We ran DFT (r2SCAN) on ordered RbLiHg0.5Cd0.5S2 in No. 115 and found that its calculated bandgap is 1.9 eV.
We ran G0W0 with spin-orbit coupling on lithium metathiogermanate in No. 36 and found that its calculated bandgap is 4.3 eV.
We ran HSE06+D3 on ordered Sb2Te1.5Se1.5 in No. 160 and found that its calculated bandgap is 0.2 eV. In the lab, Sb2Te1.5Se1.5 (alloy) shows an optical gap of 0.09 eV (optical properties).
We ran DD-RSH-CAM on tetragonal lithium metaborate and found that its calculated bandgap is 11.7 eV. In the lab, LiBO2 (P21/c) shows an optical gap of 7.56 eV (vacuum-UV transmission cutoff).
When RuVO4 in No. 13 is calculated with DFT (r2SCAN), the calculated bandgap is 0.5 eV.
We ran DFT (r2SCAN) on LiTl2CrF6 in No. 225 and found that its calculated bandgap is 3.1 eV.
When tetragonal thallium indium ditelluride in No. 140 is calculated with hybrid DFT (HSE06), the calculated bandgap is 0.9 eV. When TlInTe2 (I4/mcm) is measured, the band gap is 0.86 eV (indirect).
When RbNaMgCl4 in Pmc21 is calculated with DD-r2SCANH with spin-orbit coupling, the calculated bandgap is 8.4 eV.
We ran hybrid DFT (HSE06) on CsInO2 in I-42d and found that its calculated bandgap is 3.4 eV.
We ran r2SCAN+rVV10 on GeSe in Cmcm and found that its calculated bandgap is 0.0 eV. When GeSe (orthorhombic, Pnma) is measured, the band gap is 1.16 eV.
We ran hybrid DFT (HSE06) on Au2SnS2 in No. 14 and found that its calculated bandgap is 1.3 eV.
When Ca10Se3F16 in No. 25 is calculated with an optimally tuned hybrid with spin-orbit coupling, the calculated bandgap is 3.0 eV.
We ran hybrid DFT (HSE06) on K2(CO2)(C2O4) in No. 15 and found that its calculated bandgap is 5.4 eV.
When ZnGa3ON3 in No. 156 is calculated with DFT (r2SCAN), the calculated bandgap is 1.8 eV.
When Cs2Hf3Ge3WO16 in No. 8 is calculated with r2SCANh, the calculated bandgap is 4.8 eV.
We ran hybrid DFT (HSE06) on HfZr2N4 in No. 122 and found that its calculated bandgap is 1.6 eV.